Computed values

germanium antimonide in No. 123 / DFT (r2SCAN) (remark: doubtful: it includes the strain energy of another functional's geometry) / energy of formation: 0.31 eV per atom
In₅Hg in No. 187 / DFT (PBEsol) / energy of formation: 0.00 eV per atom
NbKS₃ in No. 160 / MS2 / energy of formation: -1.07 eV per atom
In₂Ag₈AuSb in No. 38 / DFT (PBEsol) / energy of formation: 0.00 eV per atom
NaNS2 in Imm2 / WC (remark: doubtful: it includes the strain energy of another functional's geometry) / energy of formation: 0.04 eV per atom
V₂Cs₄S₅ in No. 8 / DFT (PBEsol) / energy of formation: -0.89 eV per atom
In₃As₂Sb in No. 8 / PET-OMAD-S (machine-learned potential) / energy of formation: -0.14 eV per atom
CuZnSn4O10 in Amm2 / DFT (r2SCAN) / energy of formation: -1.62 eV per atom
TiZrTaS₆, freestanding sheet / MACE-MPA-0 (machine-learned potential) / energy of formation: -1.28 eV per atom
HfGe3O8 in C2/m / DFT (r2SCAN) (remark: doubtful: it includes the strain energy of another functional's geometry) / energy of formation: -2.31 eV per atom
Nb6PtAl in Pm-3 / DFT (PBEsol) / energy of formation: -0.33 eV per atom
ReWS₄ in No. 187 / DFT-LDA (remark: doubtful: it includes the strain energy of another functional's geometry) / energy of formation: -0.73 eV per atom
ZrCaSb₂Si₂ in No. 44 / DFT (PBEsol) (remark: doubtful: it includes the strain energy of another functional's geometry) / energy of formation: -0.22 eV per atom
HfZrB2 in P4/mmm / PET-MAD-S 1.6 (machine-learned potential) / energy of formation: -0.47 eV per atom
Zn₅S₃SeTe in No. 44 / PET-OMat-S+D3(BJ) (machine-learned potential) / energy of formation: -0.70 eV per atom
Sn₂Y in No. 227 / DFT (r2SCAN) / energy of formation: -0.22 eV per atom [experimental value: Sn2Y (Cmcm): formation enthalpy -194.5 kJ/mol (direct isoperibol calorimetry)]